formula & space group & system & method & result & measured \\
\hline
TiNbGe$_{4}$ & F222 & 10 GPa & r²SCAN & density of states within about 0.2 eV of the Fermi level 0.282 states/eV per atom & - \\
YScPb & I4/mmm & -1.5% equibiaxial strain in (001) & PET-OMAD-S (machine-learned potential) & volume 25.8 Å³/atom & - \\
LaNbO$_{4}$ (lanthanum niobate) & Cmmm & - & SevenNet-l3i5 (machine-learned potential) & volume 15.2 Å³/atom & LaNbO4 (C2/c): volume 13.85 Å³/atom (diffraction) \\
IrRu$_{3}$ & Pm$\bar{3}$m & - & PET-OMat-S (machine-learned potential) & formation energy 0.03 eV/atom & - \\